crystal	space group	theory	average volume per atom [Å³/atom]	experiment
Nb2PdSe6	C2/m	GGA-PBEsol	21.6	-
Ti6ON2	Pnnm	r2SCAN+rVV10	12.1	-
ZrSnF6	Fm-3m	HSEsol	21.1	ZrSnF6 (P2/c): volume 13.83 Å³/atom (295 K, diffraction)
ErMn2Ge2	I4/mmm	r2SCAN+rVV10	17.6	-
Cs2K5Au3	Cmc21	r²SCAN	45.7	-
Fe5Zn3	Cmmm	r²SCAN	12.6	-
MgHfO3	R-3	HSE	11.5	-
Bi7CrSb24S48	P1	r2SCAN+rVV10	24.9	-
CaFeF5	P2_1/c	r2SCAN+U	14.2	volume 14.11 Å³/atom (diffraction)
BaLaAuS3	Cmcm	r²SCAN	26.1	-
Au(SO2)(AsF6)	P2_1/c	r²SCAN	16.5	-
GaCrO3	P2_1/m	r2SCAN+U+rVV10	11.3	-
Bi3SbTe2	C2/c	r2SCAN+rVV10	32.6	-
Ta3Nb13	Amm2	r²SCAN	18.0	-
Hf2Mn3Ni	R-3m	r²SCAN	15.5	-
Bi24IrTe23Se24	Cm	r2SCAN+rVV10	31.8	-
Re4As6Se3	R3m	r2SCAN+rVV10	19.2	-
MgSnAsP	I2_12_12_1	r²SCAN	26.2	-
ZrSnO3	R-3	r²SCAN	18.2	-
Fe3Co5	Cmmm	r²SCAN	11.3	-
Mg4TeSe3	Pmn2_1	r²SCAN	28.0	-
Ga24TiSi7C8N24	Cm	r2SCANh	11.1	-
ZnIn2GeN4	I-42m	r2SCAN+rVV10	13.3	-
LaIrIn4	Cmcm	r²SCAN	23.9	-
SrLa2Ta2N6	I4/mmm	HSEsol	15.0	-
double perovskite Ca2NiWO6	-	r²SCAN	11.4	volume 11.50 Å³/atom (diffraction)
K3BiAs6Se12	P-3	r²SCAN	30.1	-
GdYPt	Pnma	r2SCAN+rVV10	25.0	-
CaCrF5	C2/c	r2SCAN+U	14.1	volume 14.11 Å³/atom (diffraction)
Zn4Fe4ScRh3O16	C2/m	HSE	10.9	-
Rh7Zn	Fm-3m	r²SCAN	13.7	-
GaSnO2	R-3m	r²SCAN	13.3	-